First-principles data

trigonal Mn2OSe in P3m1, under 1 GPa pressure by PBEsol => lowest optical phonon at the zone centre (negative if imaginary) 164.1 cm⁻¹
orthorhombic La4Se3O4 in Amm2, under biaxial strain of -1.6% in the (010) plane by r²SCAN => lattice constant a 8.415 Å, lattice constant b 4.153 Å, lattice constant c 13.04 Å, density 6.241 g/cm³, mean distance to the nearest neighbour 2.458 Å, shortest distance from O to its first shell of neighbours 2.363 Å [measured: La4Se3O4 (Amm2): a = 8.59, b = 4.101, c = 13.232 Å (diffraction, on the paper's own axes); unstrained La4Se3O4 (Amm2): density = 6.1 g/cm³ (single crystal, X-ray diffraction)]
rhombohedral BaSbO3 in R3, with the lattice vectors of BaBiO3 by MACE-MPA-0 (machine-learned potential) (remark: without LO-TO splitting) => top optical phonon 632 cm⁻¹ [measured: unstrained BaSbO3 (breathing-distorted cubic perovskite, Fm-3m): highest zone-centre phonon = 672 cm⁻¹ (powder, Raman scattering)]
Sr2PtAl in R3m, +1% uniaxial strain along [11-20] by MACE-MPA-0 (machine-learned potential) => energy relative to the unstrained cell 0.321 meV/atom, uniaxial stress, positive in tension 0.306 GPa
CdHgSe2 in P4/mmm by mBEEF => density of states within about 0.4 eV of the Fermi level 0.272 states/eV per atom
hexagonal CaLiCO3F in P-6m2 by r²SCAN (remark: doubtful) => hole mass (harmonic mean over directions) 1.409 m_e
monoclinic C2Cl4S2 in P21/c, under 6 GPa pressure by rVV10 => lowest optical phonon at the zone centre (negative if imaginary) 67.27 cm⁻¹
tetragonal CuRhAg4 in I422 by HSE06 => volume 17.0 Å³ per atom
cubic RuO2 (ruthenium dioxide) in Pa-3 by rev-vdW-DF2 => density of states within about 0.4 eV of the Fermi level 0.568 states/eV per atom
rhombohedral CuPdBaSi in R3m by HISS+SOC => density of states within about 0.2 eV of the Fermi level 0.336 states/eV per atom, mean Fermi velocity 7.308 10⁵ m/s
orthorhombic In3Mg in Fmmm by vdW-DF2 => density of states within about 0.4 eV of the Fermi level 0.534 states/eV per atom
GeSi6C in R3m, +2.4% uniaxial strain along [1-100] by r2SCAN+SOC => density of states within about 0.2 eV of the Fermi level 0.036 states/eV per atom
monoclinic WLuO4 in P2/c by r²SCAN => lattice constant a 5.048 Å, lattice constant b 5.502 Å, lattice constant c 5.143 Å, density 9.925 g/cm³, mean distance to the nearest neighbour 1.955 Å, β of the conventional cell 97.91 °
In2AlN3 in P-3m1, +2.4% biaxial strain in the (0001) plane, other dimensions held by HSE06 => calculated smallest direct gap 1.952 eV
tetragonal Al2Ir3Ta in P4/mmm by PBEsol (remark: doubtful) => electron-phonon coupling constant λ 0.302
hexagonal Zn6HfSc2 in P6/mmm by MS-PBEl (remark: doubtful: it includes the strain energy of another functional's geometry) => energy of formation -0.34 eV per atom
CoCu7 in Fmmm by r2SCAN+rVV10 => calculated band gap 0.00 eV
tetragonal InScBi2O in P4/mmm by r2SCAN+rVV10 => volume 23.2 Å³ per atom
Cu2Ag in Cmcm, on the lattice of Cu2In by HSE06 => calculated band gap 0.00 eV
cubic TiPbF6 in Fm-3m, ε_[001] = +1.5%, uniaxial by HSE06 => calculated smallest direct gap 5.500 eV
monoclinic Bi4SSeTe4 in Pm by rVV10 => lowest optical phonon at the zone centre (negative if imaginary) 33.89 cm⁻¹
tetragonal ordered Mg0.5Zn0.5Te in P-4m2, under biaxial strain of +1% in the (100) plane by HSE06 => calculated smallest direct gap 2.378 eV
SrLa2HfO6 in R3 by MACE-MPA-0 (machine-learned potential) => volume 16.3 Å³ per atom
hexagonal Ga3Co2Ti3 in P-62m by HSEsol => volume 13.7 Å³ per atom